Computed values

Measurements on unstrained HoAs (Fm-3m) find a volume of 24.00 Å³/atom (diffraction). rock salt holmium arsenide (+1.5% biaxial strain parallel to (110)) was studied in PBEsol (remark: not the ground state), where its mean atomic volume equals 24 A^3/atom.

GeSiO4 (#65) (under 4 GPa pressure) was studied in PBE, where its lowest ω_opt(Γ) (< 0 if imaginary) equals 179.5 1/cm, its direction-averaged optical dielectric constant equals 3.890 and its isotropically averaged refractive index n(λ → ∞) equals 1.972.

Within PET-OMat-S (machine-learned potential), RhCo2 (#164) is found to have a lowest ω_opt(Γ) (< 0 if imaginary) of 108.7 1/cm.

Within PBE+D3(BJ), MgSn2ZnO4 (P4mm) is found to have a mean atomic volume of 15 A^3/atom.